α-nickel sulphide in P6$_3$/mmc
functional: DFT (r2SCAN)
theoretical bandgap: 0.71 eV
observed: band gap 0.15 eV (hexagonal NiAs-type, low-temperature phase, single crystal, optical reflectivity)

hcp Ho in P63/mmc
functional: optB86b-vdW
V/N: 30.0 Å^3/atom
observed: volume 31.12 Å³/atom (diffraction)

La5Ge3 in P63/mcm
functional: vdW-DF3-opt2
lattice constant a: 8.964 Å
lattice constant c: 6.817 Å
observed: a = 8.96, c = 6.8 Å (hexagonal)

Fe2Ge3 in P-4c2
functional: DFT (r2SCAN)
lattice constant a: 5.569 Å
lattice constant c: 9.026 Å
observed: a = 5.585, c = 8.94 Å

Ca4GdO(BO3)3 in Cm
functional: optB88-vdW
V/N: 12.6 Å^3/atom
observed: volume 12.49 Å³/atom (diffraction)

Ir$_2$La in Fd$\bar{3}$m
functional: revTPSS
enthalpy of formation: -0.65 eV/atom

PdPb2 in I4/mcm
functional: DFT-LDA
enthalpy of formation: -0.21 eV/atom

rock-salt EuS in Fm-3m
functional: DFT (PBEsol)
lattice constant a: 5.717 Å
observed: a = 5.969 Å (rock salt (NaCl type), ceramic, powder X-ray diffraction)

CsSe$_3$YZn in Cmcm
functional: r²SCAN+rVV10
theoretical smallest direct gap: 2.60 eV
observed: band gap 2.41 eV (orthorhombic, single crystal, (010) face)

zinc-blende mercury(II) selenide in F$\bar{4}$3m
functional: DFT (r2SCAN)
lattice constant a: 6.180 Å
observed: a = 6.085 Å (tiemannite, synthetic, X-ray diffraction)

monoclinic gallium monotelluride in C2/m
functional: DFT (r2SCAN)
remark: of the electrons alone, at long wavelengths
real part of the refractive index: 2.80
birefringence: 0.530

Ni$_5$Pr in P6/mmm
functional: BEEF-vdW
v$_L$: 5.05 km s⁻¹
speed of sound (shear): 2.70 km s⁻¹
characteristic Debye temperature Θ: 366 K
observed: Debye temperature 334 K (calorimetric)

cubic Hf3N4 in I-43d
functional: LAK
bulk modulus: 219 GPa
observed: bulk modulus 227 GPa (powder, compression measurements)

In$_2$O$_{16}$Rb$_2$Te$_6$ in P$\bar{1}$
functional: revPBE
enthalpy of formation: -1.14 eV/atom

alpha-AgGaO2 in R-3m
functional: HSE06+D3
isotropic shear modulus: 47.2 GPa
aggregate Young's modulus: 129 GPa
orientation-averaged Poisson's ratio: 0.371
c$_{11}$: 271 GPa
c$_{12}$: 94.6 GPa
c$_{13}$: 82.6 GPa

Ba$_3$Se$_9$Ta$_2$ in P2$_1$/c
functional: r²SCAN+D4
enthalpy of formation: -1.51 eV/atom

ilmenite NiTiO3 in R-3
functional: vdW-DF3-opt2
remark: in its own antiferromagnetic order
net magnetic moment μ: 0.00 Bohr magnetons per atom
observed: saturation moment per atom 0.446 μB (in a saturating field, 1.5 K, pulsed-field magnetisation)

AlZr$_3$ in Pm$\bar{3}$m
functional: revTPSS
c$_{33}$: 156 GPa
c$_{44}$: 82.2 GPa
c$_{66}$: 82.2 GPa

Bi4GeTe7 in P-3m1
functional: DFT (r2SCAN)
lattice constant a: 4.385 Å
lattice constant c: 25.048 Å
observed: a = 4.348, c = 23.92 Å

Tl$_2$Cd$_2$(SO$_4$)$_3$ (dithallium dicadmium sulfate) in P2$_1$3
functional: r²SCANh
lattice constant a: 10.399 Å
observed: a = 10.385 Å (langbeinite)

NaAsS2 in P21/c
functional: revPBE+D3
V/N: 21.2 Å^3/atom
observed: volume 23.00 Å³/atom (diffraction)

half-Heusler CoHfSb
functional: OFR2
lattice constant a: 6.000 Å
observed: a = 6.038 Å

C14 Os$_2$Sc
functional: r²SCAN, corrected for spin-orbit coupling
enthalpy of formation: -0.45 eV/atom

CdCu$_3$O$_{12}$Ti$_4$ in Im$\bar{3}$
functional: HSE06+D3
enthalpy of formation: -2.23 eV/atom

AlSc$_2$ in P6$_3$/mmc
functional: rev-vdW-DF2
net magnetic moment μ: 0.00 Bohr magnetons per atom

Ga$_4$S$_7$Sn in Pc
functional: OFR2
theoretical smallest direct gap: 2.65 eV
observed: band gap 3.1 eV (monoclinic)

orthorhombic perovskite strontium hafnium oxide in Pnma, with r2SCAN cell and atomic positions
functional: LC-ωPBE
theoretical bandgap: 11.34 eV
observed: SrHfO3 (Pnma): band gap 6.1 eV (film, spectroscopic ellipsometry)

cubic Sc2O3 in Ia-3, on the r2SCAN structure
functional: HISS
theoretical bandgap: 6.62 eV
observed: band gap 6.0 eV (cubic)

SbSBr (antimony sulfide bromide) in Pnma
functional: DFT (r2SCAN)
lattice constant a: 8.526 Å
lattice constant b: 3.973 Å
lattice constant c: 10.034 Å
observed: a = 8.26, b = 3.97, c = 9.79 Å (diffraction, on the paper's own axes)

K$_2$Mo$_3$O$_{10}$ (dipotassium trimolybdate) in C2/c
functional: DFT (r2SCAN)
lattice constant a: 14.011 Å
lattice constant b: 7.930 Å
lattice constant c: 8.904 Å
β: 98.98 °

WOCl$_4$ (tungsten tetrachloride oxide) in I4
functional: PBE0
theoretical smallest direct gap: 3.87 eV

La$_3$Ni in Pnma
functional: DFT (PBE)
net magnetic moment μ: 0.00 Bohr magnetons per atom